Crystal	Space group	System	Method	Remark	Work function Φ [eV]	expt.
CoPt2Ni	I4/mmm	(100) surface, 9.4 Å film	PBEsol	-	5.32	-
In3SbTe2	P-3m1	(10-10) surface, 14.9 Å film	HSE06	doubtful: this k-mesh is coarse for a metal	4.46	-
Sc3SnO	P4/mbm	(101) surface, 12.7 Å film	PBEsol	-	2.98	-
RuNi2Ga3	P4/mmm	(110) surface, 8.5 Å film	r2SCAN+rVV10	-	4.88	-
tetragonal intermetallic Mg5Y	P4/mmm, no. 123	(101) surface, slab thickness = 16.7 Å	LDA	-	3.73	-
rhombohedral intermetallic CoPtNi5	R3m, no. 160	(11-20) surface, slab thickness = 6.4 Å	PBEsol	-	4.79	-
trigonal intermetallic CoNiCu6	P3m1, no. 156	(11-20) surface, slab thickness = 3.7 Å	PBEsol	-	4.57	-
monoclinic intermetallic RuCo2Ni3Al6	P2/m, no. 10	(100) surface, slab thickness = 12.1 Å	PBEsol	-	4.90	-
trigonal BaSbAs	P3m1, no. 156	(11-20) surface, slab thickness = 14.4 Å	r²SCAN	-	3.53	-
orthorhombic intermetallic CaRhBi	Pnma, no. 62	(100) surface, slab thickness = 14.6 Å	HSE06	doubtful: this k-mesh is coarse for a metal	4.09	-
Y2CuGa	P4/mmm	(110) surface, 4.9 Å film	r²SCAN	-	3.29	-
orthorhombic intermetallic NbPt2	Immm, no. 71	(100) surface, slab thickness = 5.6 Å	PBEsol	-	4.80	-
hexagonal intermetallic Mg2PtSn	P63/mmc, no. 194	(0001) surface, slab thickness = 4.2 Å	LDA	doubtful	2.89	-
HfZrTa2Se8	-	neutral Se vacancy (next to 2 Hf and 1 Ta) in a sheet, 36-atom cell	PBEsol	doubtful	4.93	-
tetragonal intermetallic Mn2CoAl	P4mm, no. 99	(110) surface, slab thickness = 4.0 Å	PBEsol+SOC	-	4.51	-
trigonal intermetallic CoAl3	P-3m1, no. 164	(10-10) surface, slab thickness = 14.6 Å	HSE06	-	4.04	-
hexagonal Nb4AlGeC2	P-6m2, no. 187	(11-20) surface, slab thickness = 7.9 Å	rev-vdW-DF2	-	4.06	-
HfZr4Zn	P4/mmm	(101) surface, 12.2 Å film	HSE06	-	3.36	-
intermetallic TiPdNiAu	-	(100) film, ~8 Å thick, outermost Au replaced by Cd	OFR2	-	4.26	-
2H-TaS2	-	sheet, layer count 4	rev-vdW-DF2	-	6.15	TaS2 (P63/mmc): work function = 5.6 eV
MgAuAg3	Cmcm	(110) surface, 7.9 Å film	r2SCAN+SOC	doubtful: the k-mesh, or the interpolation on it, may be too coarse	4.04	-
triclinic intermetallic LaPd8In2	P-1, no. 2	(010) surface, slab thickness = 18.5 Å	r2SCAN+SOC	-	4.53	-
intermetallic TaCu5	-	(101) film, thickness ≈ 10 Å, indexed as {301} in the underlying tetragonal cell, Rh substituted for the outermost Cu	HSE06	-	4.61	-
orthorhombic intermetallic LaYCo2	Amm2, no. 38	(010) surface, slab thickness = 10.0 Å	PBEsol	-	3.20	-